DFT results

| formula | space group | method | remark | calculated E_gap [eV] | experiment |
|---|---|---|---|---|---|
| perovskite BiInO3 | Pna21 | HSEsol | - | 4.2 | - |
| B4AsP3 | Pmn21 | HSE06 | - | 1.7 | - |
| ZnInSbTe | Pmn21 | HSE06 | - | 1.0 | - |
| Zn4PS2Br | I-4 | HSE06 | - | 3.0 | - |
| LiMg3InTeSe4 | P1 | HSE06 | - | 3.0 | - |
| InOF | Pbcm | r2SCAN+rVV10 | - | 1.8 | - |
| In2TeS2 | R-3m | HSE06 | - | 0.0 | - |
| AlSbO3 | R-3 | HSE06 | - | 3.8 | - |
| Bi23RuO37 | P1 | HSE06 | - | 2.2 | - |
| Na3Bi2O6 | P2/c | HSE06 | - | 0.2 | - |
| Pt3AuSi | P4/nmm | r2SCAN | - | 0.0 | - |
| ZnGeP2 | P-42c | HSE06 | - | 1.0 | ZnGeP2 (I-42d): band gap 2.0 eV (single crystal, absorption edge and electroreflectance) |
| CuSO3F | Pbca | HSE06+D3 | - | 3.7 | - |
| Al7Ta16NbO48 | Cmmm | HSE06 | - | 1.1 | - |
| RbLiO | Cmce | HSE06 | - | 3.7 | - |
| Cs2Mo3O10 | C2/c | an optimally tuned hybrid with spin-orbit coupling | - | 6.0 | - |
| TlDy2InSe4 | R-3m | HSE06 | 4f levels left out | 1.4 | - |
| NaTl2SbTe3 | P213 | r2SCAN+rVV10 | - | 0.9 | - |
| TbP5O14 | P21/c | r2SCAN | 4f levels left out | 6.3 | - |
| Gd2IrO6 | P2/c | HSE06 | - | 1.9 | - |
| Lu15MgTi7SbO40 | P1 | r2SCANh | - | 4.5 | - |
| Li4CuGa2SbS8 | P-42m | HSE06 with spin-orbit coupling | - | 1.8 | - |
| MnAl7Nb8O31F | Pm | r2SCAN0 | - | 4.2 | - |
| Li3As4O12 | C2/m | HSE06 | - | 1.6 | - |
| Zr7TiNi8CAs7 | Pm | PBEsol | - | 0.0 | - |
| AuScO2 | R-3m | DD-r2SCANH with spin-orbit coupling | - | 3.0 | - |
| PbGe3O8 | P-3m1 | HSE06 | - | 2.7 | - |
| half-Heusler ScRhTe | - | r2SCANh | - | 1.2 | - |
| NaCa14Ru(O2)16 | Imm2 | HSE06 | - | 2.7 | - |
| CsRbTlAlO4 | I-4 | HSE06 | - | 3.3 | - |
| Sn4Se3S | Pm | HSE06 | - | 1.0 | Sn4Se3S (alloy, Pnma): band gap 0.99 eV (77 K) |
| SnGeSe2 | Pmc21 | HSE06 | - | 1.1 | - |